formula & symmetry & case & method & remark & result & expt. \\
\hline
In7GaTe2Se6 & Pm & neutral selenium vacancy (site 3 of 6), 32-atom cell & HISS & - & calculated widest gap near the Fermi level 0.918 eV; calculated gap between filled and empty levels 0.918 eV & - \\
BaMnWO6 & P312 & neutral oxygen vacancy, 27-atom cell & DD-RSH-CAM & - & calculated widest gap near the Fermi level 4.812 eV; calculated gap between filled and empty levels 4.812 eV; net spin moment of the cell 11 μB; largest spin moment on one atom 3.862 μB & - \\
ZnTiNb2O8 & P2 & neutral oxygen vacancy (site 2 of 4), 24-atom cell & r²SCANh & - & calculated widest gap near the Fermi level 2.687 eV; calculated gap between filled and empty levels 0.955 eV; net spin moment of the cell 2 μB; largest spin moment on one atom 0.647 μB & - \\
Sn2ZnO3 & Pmmn & neutral oxygen vacancy (next to 3 Sn and 1 Zn), 24-atom cell & DD-r²SCANH & - & calculated widest gap near the Fermi level 1.096 eV; calculated gap between filled and empty levels 1.096 eV & - \\
MgGa2SiN4 & I-42m & - & HSE06 & - & calculated widest gap near the Fermi level 4.205 eV; calculated gap between filled and empty levels 4.205 eV & - \\
FeSi4P4 & P1 & substitutional ruthenium on the iron site, 1 in 4 & PBEsol & - & calculated widest gap near the Fermi level 1.011 eV; calculated gap between filled and empty levels 1.011 eV & undoped FeSi4P4 (P1): band gap = 1.18 eV (powder, diffuse reflectance) \\
Sc3In3Ga2N8 & Cm & - & DSH & - & calculated widest gap near the Fermi level 2.376 eV; calculated gap between filled and empty levels 2.376 eV & - \\
ordered BeSe0.5Te0.5 & I-42d & - & HSE06 & - & calculated widest gap near the Fermi level 2.929 eV; calculated gap between filled and empty levels 2.929 eV & - \\
Bi2Si3O9 & P63/m & substitutional titanium on the bismuth site, 1 in 4 & HSE06 & - & calculated widest gap near the Fermi level 3.388 eV; calculated gap between filled and empty levels 3.388 eV; net spin moment of the cell 1 μB; largest spin moment on one atom 0.867 μB & - \\
Ge6S3Se2Te & Cm & - & HSE06 & - & calculated widest gap near the Fermi level 0.614 eV; calculated gap between filled and empty levels 0.614 eV & - \\
RbZn4P3 & R-3m & - & r²SCAN+D3(BJ) & - & calculated widest gap near the Fermi level 0.680 eV; calculated gap between filled and empty levels 0.680 eV & - \\
TlCuMnSe2 & I-4m2 & neutral manganese on the copper site, 25-atom cell & HSE06 & not the ground state & calculated widest gap near the Fermi level 1.008 eV; calculated gap between filled and empty levels 0.000 eV; net spin moment of the cell 29 μB; largest spin moment on one atom 4.389 μB & - \\
Rb2Ag4S3 & C2/m & - & r²SCAN+rVV10 & - & calculated widest gap near the Fermi level 0.400 eV; calculated gap between filled and empty levels 0.400 eV & - \\
Zn2OS & I-42d & substitutional selenium on the oxygen site, 1 in 10 & RS-DDH & - & calculated widest gap near the Fermi level 2.687 eV; calculated gap between filled and empty levels 2.687 eV & ZnO0.5S0.5 (alloy): band gap = 2.6 eV (films by pulsed laser deposition and ALD) \\
Sn3Br2I4 & P-3m1 & - & r²SCAN+rVV10 & - & calculated widest gap near the Fermi level 1.868 eV; calculated gap between filled and empty levels 1.868 eV & - \\
Ba2SrB2O6 & C2/m & neutral Sr-on-Ba antisite, 33-atom cell & PBEsol & - & calculated widest gap near the Fermi level 3.592 eV; calculated gap between filled and empty levels 3.592 eV & - \\
WMo3Se3Te5 & P1 & neutral Se vacancy (site 3 of 3), 24-atom cell & N12-SX & - & calculated widest gap near the Fermi level 0.756 eV; calculated gap between filled and empty levels 0.756 eV & - \\
cadmium indate & I41/amd & substitutional calcium on the cadmium site, 1 in 4 & r2SCAN & - & calculated widest gap near the Fermi level 1.791 eV; calculated gap between filled and empty levels 1.791 eV & - \\
2H delafossite copper aluminum oxide & - & substitutional cobalt on the copper site, 1 in 8 & r²SCAN+rVV10 & doubtful: the run may have ended in a false, metastable or unconverged electronic or spin state & calculated widest gap near the Fermi level 0.980 eV; calculated gap between filled and empty levels 0.980 eV & - \\
LaMnF5 & C2/c & substitutional scandium on the lanthanum site, 1 in 4 & HSE06 & not the ground state & calculated widest gap near the Fermi level 4.975 eV; calculated gap between filled and empty levels 4.975 eV; net spin moment of the cell 20 μB; largest spin moment on one atom 4.439 μB & - \\
K2PbSSe & P-1 & Te substituting for Se, 1 in 6 & HSE06 & - & calculated widest gap near the Fermi level 1.695 eV; calculated gap between filled and empty levels 1.695 eV & - \\
Ba2WO5 & Pnma & substitutional vanadium on the tungsten site, 1 in 4 & M05-2X & doubtful & calculated widest gap near the Fermi level 4.391 eV & undoped Ba2WO5 (Pnma): band gap = 3.9 eV (powder, UV-vis diffuse reflectance) \\
wurtz-kesterite Li2CoSnS4 & - & substitutional bismuth on the cobalt site, 1 in 4 & r²SCAN0 & - & calculated widest gap near the Fermi level 1.580 eV; calculated gap between filled and empty levels 1.444 eV; net spin moment of the cell 8 μB; largest spin moment on one atom 2.654 μB & undoped Li2CoSnS4 (monoclinic, Pc): band gap = 2.42 eV \\
Sr4PbS5 & I4/mmm & Sb substituting for S (next to 6 Sr), 1 in 25 & r2SCAN & - & calculated widest gap near the Fermi level 1.333 eV; calculated gap between filled and empty levels 0.000 eV & - \\
ZnBF5 & C2/c & Cd substituting for Zn, 1 in 4 & HSE06 & - & calculated widest gap near the Fermi level 7.447 eV; calculated gap between filled and empty levels 7.447 eV & - \\
ordered GeS0.25Se0.75 & P21 & substitutional iodine on the selenium site (site 1 of 3), 1 in 12 & LDA & - & calculated widest gap near the Fermi level 0.759 eV; calculated gap between filled and empty levels 0.000 eV & GeS0.25Se0.75 (alloy, Pnma): band gap = 1.27 eV (nanostructure, diffuse reflectance) \\
In5Al3P5As3 & P3m1 & substitutional selenium on the arsenic site (site 1 of 3), 1 in 9 & WC & - & calculated widest gap near the Fermi level 0.354 eV; calculated gap between filled and empty levels 0.000 eV & - \\
BeCdZn2S4 & R3m & substitutional nitrogen on the sulfur site (next to 1 Be and 3 Zn), 1 in 16 & r2SCAN & doubtful: the moment doesn't fit the electron count, so bands are partly filled on this k-mesh & calculated widest gap near the Fermi level 2.134 eV; calculated gap between filled and empty levels 0.000 eV & - \\
KCuHfS3 & Cmcm & neutral Hf-on-Cu antisite, 36-atom cell & r²SCAN+rVV10 & - & calculated widest gap near the Fermi level 1.069 eV; calculated gap between filled and empty levels 0.000 eV & KCuHfS3 (Cmcm): optical gap = 1.7 eV (roughly, at an unstated temperature, by diffuse reflectance, on a powder) \\
KNa2Au3P2 & R-3m & substitutional arsenic on the phosphorus site, 1 in 16 & r2SCAN & - & calculated widest gap near the Fermi level 0.577 eV; calculated gap between filled and empty levels 0.577 eV & - \\
γ-lead tetragermanate & - & neutral interstitial hydrogen atom, 28-atom cell & HSE06 & - & calculated widest gap near the Fermi level 5.150 eV; calculated gap between filled and empty levels 0.000 eV & - \\
SnGe4SiN8 & I-4 & - & TM & - & calculated widest gap near the Fermi level 1.925 eV; calculated gap between filled and empty levels 1.925 eV & - \\